FeCo, (110)-oriented slab, around 8 angstroms thick, outermost iron swapped out for platinum | DFT (LDA) | calculated band gap: 0.0 eV
Cd3S2Se(11-20) surface (P3m1, trigonal), 6.4 Å thick film | DFT-HSE06 | calculated band gap: 2.6 eV
hcp La (P63/mmc), (0001) surface, 18.2 Å film | r²SCAN+D3(BJ) | calculated band gap: 0.0 eV; vs experiment: bulk La (phase not stated): band gap = 0 eV (a metal, no gap)
TaVO4(100) surface (Cmmm, orthorhombic), 9.9 Å thick film | DFT-PBE | calculated band gap: 0.0 eV
2H-tin(IV) sulfide (P-3m1, trigonal) | r²SCAN+rVV10 | calculated band gap: 1.5 eV; vs experiment: band gap = 2.28 eV (single crystal, XPS and inverse photoemission)
TcReAg2O8 (I-4, tetragonal) | HSEsol | calculated band gap: 3.4 eV
ordered Cd0.5Zn0.5Te (P3m1, trigonal) | DFT-PBEsol | calculated band gap: 0.7 eV
ordered MgCd0.5Zn0.5TeO (Pm, monoclinic) | WC (remark: doubtful: the gap is so narrow that the bands may be crossed or inverted) | calculated band gap: 0.0 eV